DFT results

Ce3Ti2N6 [I4/mmm] by r²SCAN -> crystal density 6.68 g/cm^3, signed distance to the hull of all other phases (positive above) -49 meV atom⁻¹, cohesive energy per atom 6.31 eV/atom
NiPtF6 [Fdd2] by GGA-PBE -> average volume per atom 15.8 A^3/atom; vs lab value: NiPtF6 (R-3): volume 12.00 Å³/atom (diffraction)
SrHg [Fd-3m] by r²SCAN -> formation enthalpy -0.33 eV/atom
Cs2O [Pa-3] by GGA-PBE -> net magnetization 0.00 μ_B/atom
KInPo2 [I4/mcm] by r2SCAN with spin-orbit coupling -> valence-band-edge spin splitting calculated with r²SCAN 0.000 meV, α_R (VBM, r2SCAN) 0.00 eV Å, CBM spin splitting (r2SCAN) 0.000 meV, r2SCAN Rashba coefficient α_R at the CBM 0.00 eV Å, valley splitting at the valence band maximum (r2SCAN) 0.000 meV
Co3VSe4 [P-43m] by r²SCAN -> net magnetization 0.75 μ_B/atom
Pt2SnSb [P-6m2] by r²SCAN -> crystal density 12.74 g/cm^3, signed distance to the hull of all other phases (positive above) -1 meV atom⁻¹, cohesive energy per atom 4.82 eV/atom, electronic density of states at the Fermi level N(E_F) 0.36 per eV per atom
NaTlZn2F6 [Pmc2_1] by r²SCAN -> calculated bandgap energy 4.21 eV
K2AgCuF6 [P4/mbm] by r²SCAN (remark: the magnetic order is undecided) -> largest atomic magnetic moment 0.90 μB, magnetization 0.00 T, abs((N_↑ − N_↓)/(N_↑ + N_↓)) at E_F 0.0 %, energy by which FM order is favored over the best competing order -2 meV per magnetic atom
RaOs2O6 [Amm2] by r²SCAN -> calculated smallest direct gap 0.45 eV
LiNi2ZnB2 [P6222] by r²SCAN -> average volume per atom 10.0 A^3/atom
Co2TaSi [Fm-3m] by r²SCAN -> average volume per atom 12.5 A^3/atom